Simulation summary

[r2SCAN] TaAs (space group I4_1md): mean atomic volume = 17.4 Å3/atom
[PET-OMat-S (machine-learned potential)] Cu4Al (space group P2_13): mean atomic volume = 12.5 Å3/atom
[r2SCAN] Cu6Sn (space group R-3m): mean atomic volume = 13.0 Å3/atom
[vdW-DF-cx] LaOBr (space group P4/nmm): mean atomic volume = 20.8 Å3/atom [expt.: volume = 21.07 Å³/atom (diffraction)]
[PBEsol] Si7Ge2Sn5 (space group R3m), P = 2 GPa: mean atomic volume = 24.6 Å3/atom
[r2SCAN] PbGe4O9 (space group C2): mean atomic volume = 12.7 Å3/atom [expt.: volume = 12.59 Å³/atom (diffraction)]
[PBEsol] Co9B2Ge4 (space group I-42m), uniaxially strained by +3% along [001]: mean atomic volume = 10.7 Å3/atom
[PET-MAD-S 1.6 (machine-learned potential)] AuZn2Sn (space group P4/mmm): mean atomic volume = 18.6 Å3/atom